When S2Si [#9] is calculated with GLLB-SC, the theoretical minimum direct band gap is 4.748 eV.

When KNaTe [#216] is calculated with DFT (PBEsol), the theoretical minimum direct band gap is 2.042 eV.

When Ba3S2Te [P-3m1] is calculated with r2SCANh, the theoretical minimum direct band gap is 2.636 eV.

We ran mBEEF on delafossite AgInO2 [R-3m] (-3% uniaxial strain along [11-20], other dimensions held) and found that its theoretical minimum direct band gap is 1.591 eV. As measured, unstrained AgInO2 (3-layer polytype, R-3m) has a smallest direct gap of 3.0 eV (powder, diffuse reflectance).

When ordered AlSb0.6As0.4 [#8] is calculated with HSE06 hybrid DFT, the theoretical minimum direct band gap is 2.017 eV and the directional harmonic mean hole mass ⟨1/mh*⟩⁻¹ is 0.231 m0.

We ran HISS on InLaLi2Te4 [#10] and found that its theoretical minimum direct band gap is 0.831 eV.

When AcClS [#216] (+1% biaxial strain in the (111) plane) is calculated with HSE06 hybrid DFT, the theoretical minimum direct band gap is 4.813 eV, the strain energy per atom is 1.268 meV per atom and the average of the two in-plane principal stresses (tension taken as positive) is 0.727 GPa.

We ran DFT (PBEsol) on AuI2In [#12] (+0.5% uniaxial strain along [100]) (remark: doubtful: the gap is so narrow that the bands may be crossed or inverted) and found that its theoretical minimum direct band gap is 0.887 eV.

We ran HSE06 hybrid DFT on Cd6SSe7Zn2 [#156] (+1.5% biaxial strain in the (0001) plane) and found that its theoretical minimum direct band gap is 1.625 eV, its strain energy per atom is 3.389 meV per atom and its average of the two in-plane principal stresses (tension taken as positive) is 1.317 GPa.

When rhombohedral Al4C3 [R-3m] (-3% biaxial strain in the (10-10) plane) is calculated with SCAN, the theoretical minimum direct band gap is 2.123 eV.

We ran r2SCAN meta-GGA on O2Sn [#82] and found that its theoretical minimum direct band gap is 2.881 eV. Experimentally, O2Sn (P42/mnm) has a band gap of 3.6 eV (bulk).

We ran evGW0@r2SCAN on BGa2InP4 [#160] (+1% biaxial strain in the (0001) plane) and found that its theoretical minimum direct band gap is 0.920 eV.